Computed values

Task: estimate the GGA-PBEsol result for AlAs2Cs2Li in Ibam.
Answer: volume 28.3 Å³/atom

Task: estimate the r2SCAN+rVV10 result for Cl2I4IrRh in C2.
Answer: magnetization M 0.00 Bohr magnetons per atom

Task: estimate the r²SCAN result for AcAl3S6 in R3.
Answer: density ρ 3.71 g/cm3, energy relative to the most stable decomposition products 26 meV/atom and cohesion energy 4.77 eV/atom

Task: estimate the PBEsol, quasi-harmonic to first order result for B2NbScSn in P3m1.
Answer: mean linear thermal expansivity at room temperature calculated with the PBEsol functional 7.2 ppm/K, average linear thermal expansion coefficient from 300 to 1000 K calculated with PBEsol 8.6 ppm/K, mode-averaged Grüneisen parameter at room temperature calculated with the PBEsol functional 1.40 and isochoric thermal pressure coefficient at room temperature calculated with the PBEsol functional 3.22 MPa/K

Q: What does phonons alone in PBEsol, at 300 K give for tetragonal GeP in I4mm?
A: The electron mean free path λ (300 K) is 20.2 nm.

Q: What does r2SCAN+rVV10 give for Cs3ZnH5 in I4/mcm?
A: The formation energy is -0.35 eV/atom.

Task: estimate the PBEsol, at 300 K with vibrations result for zinc-blende CdSe in F-43m.
Answer: atomic volume at room temperature with phonon contributions (PBEsol) 28.26 Å³/atom
In the lab, CdSe (P63mc) shows a volume of 28.05 Å³/atom (diffraction).

Q: What does r²SCAN give for orthorhombic zinc germanium dinitride in Pna21?
A: The formation energy is -0.34 eV/atom.

Task: estimate the isotropic Eliashberg theory in PBEsol result for BeRe2Si in P4mm.
Answer: superconducting T_c within the isotropic approximation to Eliashberg theory 0.0 K

Q: What does GGA-PBEsol give for CoH6MgNa in F-43m?
A: The calculated band gap is 2.05 eV.

Task: estimate the r2SCAN+rVV10 result for vanadium(IV) oxide(R).
Answer: transparency bandwidth above the lowest plasmon energy 0.55 eV, energy width of the hyperbolic regime 0.00 eV, chroma C* 22, CIE 1976 lightness (L*) 40, CIELAB a* -6 and CIELAB b* -21

Q: What does r²SCAN give for Ba2Br6Ca in P-62m?
A: The ion-clamped dielectric constant is 3.65.

Task: estimate the r2SCAN+rVV10 result for BiInTe3 in R-3m.
Answer: wavenumber of the softest optical phonon 16 cm^-1 and wavenumber of the highest vibrational mode at the Brillouin zone center with TO–LO splitting 159 cm^-1

Q: What does r²SCAN give for AuBe2 in Fd-3m?
A: The density ρ is 10.86 g/cm3, the energy relative to the most stable decomposition products is 9 meV/atom, the cohesion energy is 3.79 eV/atom and the density of states at the Fermi level is 0.12 per eV per atom.

Q: What does r2SCAN+rVV10 give for Mo2O6·H2O in R3?
A: The calculated band gap is 3.01 eV.

Task: estimate the r²SCAN result for TeO2 (tellurium(IV) oxide) in Pbcn.
Answer: volume 17.8 Å³/atom
Measurements on TeO2 (P41212) find a volume of 14.66 Å³/atom (diffraction).

Q: What does HSE give for HgPbS4Zr in I-4?
A: The calculated smallest direct gap is 1.96 eV, the density ρ is 5.59 g/cm3 and the energy relative to the most stable decomposition products is 202 meV/atom.

Task: estimate the DD-r2SCANH with spin-orbit coupling result for F4La2Te in R-3m.
Answer: calculated band gap 3.70 eV

Q: What does r²SCAN give for Ti3SnB4 in P-6m2?
A: The magnetization M is 0.00 Bohr magnetons per atom.

Q: What does r2SCAN, of the electrons alone, at long wavelengths give for Cs2HfS3 in Cmcm?
A: The birefringence magnitude is 0.272 and the index of refraction is 2.010.

Task: estimate the r²SCAN result for antiperovskite AuCa3N.
Answer: formation energy -0.84 eV/atom

Task: estimate the r2SCAN+rVV10 result for NaSc(SO4)2 in C2/m.
Answer: magnetization M 0.00 Bohr magnetons per atom

Task: estimate the r2SCAN+rVV10 result for LiSSi5 in P-3m1.
Answer: volume 19.3 Å³/atom

Task: estimate the r²SCAN result for SrTa2O6 (strontium metatantalate) in Pbam.
Answer: formation energy -3.27 eV/atom

Task: estimate the r2SCAN+rVV10 result for InRbSb2Te4 in R-3m.
Answer: magnetization M 0.00 Bohr magnetons per atom

Task: estimate the r²SCAN result for Al3B8W in Cmmm.
Answer: magnetization M 0.00 Bohr magnetons per atom

Q: What does a fit to the RPA's screening (on r2SCAN's bands) give for CaS2Tl2 in P-3m1?
A: The inverse screening length is 1.18 Å⁻¹.

Task: estimate the r2SCAN, of the electrons alone, at long wavelengths result for NaPSn in R3m.
Answer: index of refraction 3.000 and birefringence magnitude 0.707

Task: estimate the r2SCAN+rVV10 result for AsTe3Zr3 in P63/m.
Answer: majority-minus-minority spin polarisation of the current 0.0 %, rms Fermi velocity 2.89 10⁵ m/s, lowest intraband plasma frequency over all polarization directions 1.46 eV, resistivity scaling figure of merit ρ_0 × λ 40.3 10⁻¹⁶ Ω m², best-axis resistivity scaling figure of merit ρ_0 × λ 21.0 10⁻¹⁶ Ω m² and resistivity scaling figure of merit ρ_0 × λ (worst axis) 74.5 10⁻¹⁶ Ω m²

Q: What does vdW-DF-cx give for zavaritskite (bismuthyl fluoride) in P4/nmm?
A: The calculated band gap is 3.24 eV.
In experiments on BiOF (P4/nmm), the band gap is 3.4 eV.

Task: estimate the r²SCAN result for CuInLi2 in F-43m.
Answer: magnetization M 0.00 Bohr magnetons per atom

Task: estimate the r2SCAN+rVV10 result for GaNaSn2 in C2221.
Answer: magnetization M 0.00 Bohr magnetons per atom